compound  space group  expt.  method  remark  magnetic moment [μB/atom]
MnCrTeSeBr  No. 62  -  DFT-r2SCAN  -  1.60
AgNbI6  No. 163  -  r2SCAN+rVV10  -  0.00
LiSr2BrO6  No. 225  -  DFT-r2SCAN  -  0.00
K3OCl  Pnma  -  DFT-PBE  -  0.00
double perovskite Sr2MnReO6  -  saturation moment per atom = 0.28 μB (double perovskite, 4.2 K, at 5 T)  DFT-r2SCAN  -  0.37
V2CoB2  No. 71  -  DFT-r2SCAN  -  0.00
Ca2NiOsO6  P21/c  saturation moment per atom = 0.048 μB (powder, 5 K, SQUID hysteresis loop to 5 T)  DFT-PBE  -  0.00
La3NiBi4Te2  No. 129  -  DFT-r2SCAN  -  0.00
KNi2O4  No. 166  -  r2SCAN+U  -  0.00
NaCuBr4  No. 2  -  r2SCAN+rVV10  -  0.00
Li3Fe4Se4  No. 35  -  DFT-r2SCAN  -  0.00
NaCoF4  No. 1  -  r2SCAN+U  -  0.22
PbCr2O4  Fd-3m  -  r2SCAN+U  -  0.86
Tl2HgBe2F8  R-3m  -  r2SCAN+rVV10  -  0.00
M-type LuTaO4  C2/c  -  DFT-r2SCAN  -  0.00
CsNaCo4As4  No. 38  -  DFT-r2SCAN  -  0.00
Er2TiIr2Si3  No. 63  -  DFT-r2SCAN  4f moments left out; the magnetic order is undecided  0.02
Ru2ReGa  Fm-3m  -  DFT-r2SCAN  -  0.00
marcasite-type RuSb2  Pnnm  -  optB86b-vdW  -  0.00
ScHfIr8  No. 38  -  DFT-r2SCAN  -  0.00
Au3SeCl  R3m  -  r2SCAN+rVV10  -  0.00
clausthalite (lead selenide)  -  -  DFT-r2SCAN  -  0.00
MoTcO5  No. 62  -  r2SCAN+U  -  0.00
Hf3Ni2CuAl3  P-62m  -  DFT-r2SCAN  -  0.00
LiMn6Ga2Sn4  No. 191  -  DFT-r2SCAN  -  0.00
GdCoSi  No. 129  -  DFT-r2SCAN  -  0.00
CsBa2Ta3O8S2  P4/mmm  -  DFT-PBE  -  0.00
LiMn2TeO6  No. 34  -  DFT-r2SCAN  -  0.00
Li2HgO2  No. 38  -  DFT-r2SCAN  -  0.00
Mg2Ta2Os3Pt  No. 132  -  DFT-PBE  -  0.00
Ge2RuI6  No. 12  -  r2SCAN+rVV10  -  0.00
Sc3AlN  Pm-3m  -  DFT-r2SCAN  -  0.00